First-principles data

When Pt3Fe (P4/mmm) is calculated with LDA (VWN), the total magnetic moment per atom is 0.00 Bohr magnetons per atom. When Pt3Fe (disordered, Fm-3m) is measured, the saturation moment per atom is 1 μB (disordered by plastic deformation, 24.9 at.% Fe).
When CoTi (Pm3̄m, #221) (ε_biax = +1.5% in the (001) plane, all other strains zero) is calculated with DFT (LDA), the total magnetic moment per atom is 0.00 Bohr magnetons per atom.
We ran DFT-PBEsol on an ultrathin sheet of VAsBr and found that its total magnetic moment per atom is 0.20 Bohr magnetons per atom.
When Ni₅Sc (P6/mmm, #191) ((101̄0) plane strained biaxially by +2.4%) is calculated with DFT-r2SCAN, the total magnetic moment per atom is 0.33 Bohr magnetons per atom.
We ran DFT-PBEsol on Ni₂Co₂FeAl₃ (I4mm, #107) and found that its total magnetic moment per atom is 0.62 Bohr magnetons per atom.
We ran PBE+U on W₂Ni₂Pb₄O₁₃ (Imm2, #44) and found that its total magnetic moment per atom is 0.25 Bohr magnetons per atom.
We ran DFT-HSE06 on iron antimonate (F222, #22) ((100) plane strained biaxially by +2.4%) and found that its total magnetic moment per atom is 0.00 Bohr magnetons per atom.
We ran LDA (VWN) on α-manganese sulfide (remark: not the ground state) and found that its total magnetic moment per atom is 2.18 Bohr magnetons per atom.
We ran DFT-PBEsol on MnFe (Pm-3m) (+1.5% uniaxial strain along [111]) and found that its total magnetic moment per atom is 1.53 Bohr magnetons per atom.
When GaAlNd₂O₆ (R3̄, #148) ((0001) plane strained biaxially by -1.5%) is calculated with PW91, the total magnetic moment per atom is 0.60 Bohr magnetons per atom.
We ran LAK on NiCo₂MnB₂ (Cm, #8) and found that its total magnetic moment per atom is 1.13 Bohr magnetons per atom.
We ran DFT-PBE on PdNi₃ (Cmmm, #65) (P = 4 GPa) and found that its total magnetic moment per atom is 0.53 Bohr magnetons per atom. In experiments on Ni0.75Pd0.25 (alloy, Fm-3m) at ambient pressure, the saturation moment per atom is 0.59 μB.